Calculated properties

Formula & Space group & Case & Theory & Remark & Result & experimental value \\
\hline
tetragonal silicon disulfide & - & - & PET-OMat-S+D3(BJ) (machine-learned potential) & - & mean phonon thermal conductivity κ$_{ph}$ at a temperature of 300 K 10.79 W m⁻¹ K⁻¹; in-plane (⊥ c) lattice thermal conductivity at 300 K 9.615 W m⁻¹ K⁻¹; c-axis lattice thermal conductivity at 300 K 13.13 W m⁻¹ K⁻¹; mean phonon thermal conductivity κ$_{ph}$ at 300 K, excluding phonon-isotope scattering 10.95 W m⁻¹ K⁻¹ & - \\
Ga$_{2}$AlAs$_{3}$ & P3m1, trigonal & P = 1 GPa & PET-MAD-S 1.6+D3(BJ) (machine-learned potential) & - & mean phonon thermal conductivity κ$_{ph}$ at a temperature of 300 K 36.70 W m⁻¹ K⁻¹; in-plane (⊥ c) lattice thermal conductivity at 300 K 39.13 W m⁻¹ K⁻¹; c-axis lattice thermal conductivity at 300 K 31.84 W m⁻¹ K⁻¹; mean phonon thermal conductivity κ$_{ph}$ at 300 K, excluding phonon-isotope scattering 37.26 W m⁻¹ K⁻¹ & - \\
MgPb$_{2}$S$_{2}$Se & I4/mmm, tetragonal & P = 2 GPa & PET-OMAD-S (machine-learned potential) & - & mean phonon thermal conductivity κ$_{ph}$ at a temperature of 300 K 2.359 W m⁻¹ K⁻¹; in-plane (⊥ c) lattice thermal conductivity at 300 K 2.523 W m⁻¹ K⁻¹; c-axis lattice thermal conductivity at 300 K 2.029 W m⁻¹ K⁻¹; mean phonon thermal conductivity κ$_{ph}$ at 300 K, excluding phonon-isotope scattering 2.364 W m⁻¹ K⁻¹ & - \\
BeTe & P-3m1 & - & PET-OMAD-S+D3(BJ) (machine-learned potential) & - & mean phonon thermal conductivity κ$_{ph}$ at a temperature of 300 K 19.16 W m⁻¹ K⁻¹; in-plane (⊥ c) lattice thermal conductivity at 300 K 27.23 W m⁻¹ K⁻¹; c-axis lattice thermal conductivity at 300 K 3.014 W m⁻¹ K⁻¹; mean phonon thermal conductivity κ$_{ph}$ at 300 K, excluding phonon-isotope scattering 20.86 W m⁻¹ K⁻¹ & - \\
C (carbon) & Fd-3m, cubic & -0.5% [110] uniaxial strain & PET-OMat-S (machine-learned potential) & - & mean phonon thermal conductivity κ$_{ph}$ at a temperature of 300 K 2243 W m⁻¹ K⁻¹; mean phonon thermal conductivity κ$_{ph}$ at 300 K, excluding phonon-isotope scattering 3179 W m⁻¹ K⁻¹ & unstrained C (Fd-3m): thermal conductivity = 2200 W/(m K) (300 K) \\
CdZn$_{2}$S$_{2}$Se & Cmc2$_{1}$, orthorhombic & - & DFT-r2SCAN & doubtful & mean phonon thermal conductivity κ$_{ph}$ at a temperature of 300 K 8.686 W m⁻¹ K⁻¹; mean phonon thermal conductivity κ$_{ph}$ at 300 K, excluding phonon-isotope scattering 8.963 W m⁻¹ K⁻¹ & - \\
MgZn$_{2}$Se$_{2}$Te & P3m1, trigonal & - & PET-OMat-S+D3(BJ) (machine-learned potential) & - & mean phonon thermal conductivity κ$_{ph}$ at a temperature of 300 K 6.057 W m⁻¹ K⁻¹; in-plane (⊥ c) lattice thermal conductivity at 300 K 6.443 W m⁻¹ K⁻¹; c-axis lattice thermal conductivity at 300 K 5.284 W m⁻¹ K⁻¹; mean phonon thermal conductivity κ$_{ph}$ at 300 K, excluding phonon-isotope scattering 6.266 W m⁻¹ K⁻¹ & - \\
AlB2N3 & Cmc21 & at 8 GPa & PET-MAD-S 1.6 (machine-learned potential) & - & mean phonon thermal conductivity κ$_{ph}$ at a temperature of 300 K 126.3 W m⁻¹ K⁻¹; mean phonon thermal conductivity κ$_{ph}$ at 300 K, excluding phonon-isotope scattering 131.4 W m⁻¹ K⁻¹ & - \\
In4N2PAs & P-42m & - & PET-MAD-S 1.6 (machine-learned potential) & metallic, and in good metals electrons carry most of the heat; the lattice part leaves out scattering by electrons, so may be too high & mean phonon thermal conductivity κ$_{ph}$ at a temperature of 300 K 23.37 W m⁻¹ K⁻¹; in-plane (⊥ c) lattice thermal conductivity at 300 K 25.32 W m⁻¹ K⁻¹; c-axis lattice thermal conductivity at 300 K 19.47 W m⁻¹ K⁻¹; mean phonon thermal conductivity κ$_{ph}$ at 300 K, excluding phonon-isotope scattering 23.42 W m⁻¹ K⁻¹ & - \\
KAlSi & P-6m2, hexagonal & - & DFT-PBEsol & doubtful: two programs disagree under PBEsol & mean phonon thermal conductivity κ$_{ph}$ at a temperature of 300 K 6.994 W m⁻¹ K⁻¹; in-plane (⊥ c) lattice thermal conductivity at 300 K 9.359 W m⁻¹ K⁻¹; c-axis lattice thermal conductivity at 300 K 2.265 W m⁻¹ K⁻¹; mean phonon thermal conductivity κ$_{ph}$ at 300 K, excluding phonon-isotope scattering 7.101 W m⁻¹ K⁻¹ & - \\
ZnHg$_{3}$SeTe$_{3}$ & R3m, rhombohedral & - & DFT-PBEsol & doubtful & mean phonon thermal conductivity κ$_{ph}$ at a temperature of 300 K 0.732 W m⁻¹ K⁻¹; mean phonon thermal conductivity κ$_{ph}$ at 300 K, excluding phonon-isotope scattering 0.734 W m⁻¹ K⁻¹ & - \\
InGaAl2N4 & R-3m & -1% uniaxial strain along [0001] & PET-OMAD-S+D3(BJ) (machine-learned potential) & - & mean phonon thermal conductivity κ$_{ph}$ at a temperature of 300 K 13.39 W m⁻¹ K⁻¹; in-plane (⊥ c) lattice thermal conductivity at 300 K 14.94 W m⁻¹ K⁻¹; c-axis lattice thermal conductivity at 300 K 10.31 W m⁻¹ K⁻¹; mean phonon thermal conductivity κ$_{ph}$ at 300 K, excluding phonon-isotope scattering 13.45 W m⁻¹ K⁻¹ & - \\
gamma-indium monoselenide & - & - & PET-OMat-S+D3(BJ) (machine-learned potential) & - & mean phonon thermal conductivity κ$_{ph}$ at a temperature of 300 K 6.681 W m⁻¹ K⁻¹; in-plane (⊥ c) lattice thermal conductivity at 300 K 9.297 W m⁻¹ K⁻¹; c-axis lattice thermal conductivity at 300 K 1.449 W m⁻¹ K⁻¹; mean phonon thermal conductivity κ$_{ph}$ at 300 K, excluding phonon-isotope scattering 6.792 W m⁻¹ K⁻¹ & thermal conductivity = 0.76 W/(m K) (along c, 295 K, time-domain thermoreflectance), thermal conductivity = 10.42 W/(m K) (γ, in the basal plane) \\
Mg3ZnO4 & P-6m2 & - & DFT-r2SCAN & - & mean phonon thermal conductivity κ$_{ph}$ at a temperature of 300 K 32.52 W m⁻¹ K⁻¹; in-plane (⊥ c) lattice thermal conductivity at 300 K 29.84 W m⁻¹ K⁻¹; c-axis lattice thermal conductivity at 300 K 37.86 W m⁻¹ K⁻¹; mean phonon thermal conductivity κ$_{ph}$ at 300 K, excluding phonon-isotope scattering 33.88 W m⁻¹ K⁻¹ & - \\
ZnGaNO & Pmc2$_{1}$, orthorhombic & - & PET-MAD-S 1.6 (machine-learned potential) & - & mean phonon thermal conductivity κ$_{ph}$ at a temperature of 300 K 39.73 W m⁻¹ K⁻¹; mean phonon thermal conductivity κ$_{ph}$ at 300 K, excluding phonon-isotope scattering 41.66 W m⁻¹ K⁻¹ & - \\
CdHgS2 & P3m1 & - & DFT-PBEsol & doubtful & mean phonon thermal conductivity κ$_{ph}$ at a temperature of 300 K 2.370 W m⁻¹ K⁻¹; in-plane (⊥ c) lattice thermal conductivity at 300 K 2.598 W m⁻¹ K⁻¹; c-axis lattice thermal conductivity at 300 K 1.914 W m⁻¹ K⁻¹; mean phonon thermal conductivity κ$_{ph}$ at 300 K, excluding phonon-isotope scattering 2.403 W m⁻¹ K⁻¹ & - \\